Computed values

In the lab, CuSO4·5H2O (P-1) shows a formation enthalpy of -2279.7 kJ/mol for CuSO4(H2O)5. Within SCAN, blue vitriol (CuSO4·5H2O) is found to have a ΔEf of -1.14 eV atom⁻¹.

In experiments on HfN (Fm-3m), the formation enthalpy is -369.3 kJ/mol (298 K). rock-salt HfN [Fm-3m] was studied in BEEF-vdW, with its ensemble's spread, where its ΔEf equals -1.60 eV atom⁻¹.

Experiment gives TaCl5 (C2/m) a formation enthalpy of -205.2 kcal/mol (298 K). TaCl5 [C2/m] was studied in BEEF-vdW, where its ΔEf equals -1.50 eV atom⁻¹.

When Na3AlF6 (P21/c) is measured, the formation enthalpy is -3317 kJ/mol (monoclinic, 298.15 K). Within BLYP, cryolite (Na3AlF6) is found to have a ΔEf of -3.27 eV atom⁻¹.

Experiment gives HfMo2 (Fd-3m) a formation enthalpy of -19.2 kJ/mol (powder, high-temperature direct synthesis calorimetry). C15 HfMo2 was studied in HSE06, corrected for spin-orbit coupling, where its ΔEf equals -0.15 eV atom⁻¹.

BaIn2O4 [P2_1/c] was studied in PBE, where its ΔEf equals -1.86 eV atom⁻¹.

LiSrBO3 [P2_1/c] was studied in HSE06, where its ΔEf equals -2.73 eV atom⁻¹.

Within vdW-DF3-opt2, CuAs2O4 [P4_2/mbc] is found to have a ΔEf of -1.10 eV atom⁻¹.

Measurements on GdPd (Cmcm) find a formation enthalpy of -165 kJ/mol, or -0.856 eV per atom (by direct synthesis calorimetry). Within BEEF-vdW, with its ensemble's spread, GdPd [Cmcm] is found to have a ΔEf of -0.86 eV atom⁻¹.

As measured, BiOCl (P4/nmm) has a formation enthalpy of -367.2 kJ/mol, or -1.269 eV/atom. bismoclite (BiOCl) was studied in r2SCAN, where its ΔEf equals -1.41 eV atom⁻¹.

cubic perovskite KMnF3 [Pm-3m] was studied in vdW-DF-cx, where its ΔEf equals -2.62 eV atom⁻¹.

Within PBEsol, cubic elpasolite Cs2KMnF6 is found to have a ΔEf of -2.71 eV atom⁻¹.

Within BEEF-vdW, Zr2Ag [I4/mmm] is found to have a ΔEf of -0.09 eV atom⁻¹.

In experiments on SrS (Fm-3m), the formation enthalpy is -2.448 eV/atom (298 K). B1 SrS was studied in r2SCAN, where its ΔEf equals -2.47 eV atom⁻¹.

Within optB88-vdW, TiAu2 [I4/mmm] is found to have a ΔEf of -0.47 eV atom⁻¹.

Within BLYP, EuAuSb [P6_3/mmc] is found to have a ΔEf of -0.89 eV atom⁻¹.

Experiment gives Na2W2O7 (Cmce) a formation enthalpy of -2.266 eV/atom (298 K). Na2W2O7 [Cmce] was studied in r²SCAN0, where its ΔEf equals -2.27 eV atom⁻¹.

Measurements on CsNO3 (P31) find a formation enthalpy of -506 kJ/mol, or -1.049 eV/atom (298 K). CsNO3-II was studied in r2SCAN, where its ΔEf equals -1.07 eV atom⁻¹.

Experiment gives CsBr (Pm-3m) a formation enthalpy of -406 kJ/mol (298 K). CsCl-type CsBr [Pm-3m] was studied in r2SCAN, where its ΔEf equals -2.03 eV atom⁻¹.

Within r2SCAN, orthorhombic PdSe2 is found to have a ΔEf of -0.33 eV atom⁻¹.

Within MS2, A15 Ti3Ir [Pm-3n] is found to have a ΔEf of -0.56 eV atom⁻¹.

Yb2CdS4 thiospinel was studied in vdW-DF3-opt2, where its ΔEf equals -1.44 eV atom⁻¹.

Measurements on Fe2B (I4/mcm) find a formation enthalpy of -71.2 kJ/mol (tetragonal). tetragonal Fe2B [I4/mcm] was studied in r²SCAN0, where its ΔEf equals -0.14 eV atom⁻¹.

Experimentally, ZnSiP2 (I-42d) has a formation enthalpy of -123.9 kJ/mol. Within r²SCAN+rVV10, chalcopyrite-type ZnSiP2 is found to have a ΔEf of -0.40 eV atom⁻¹.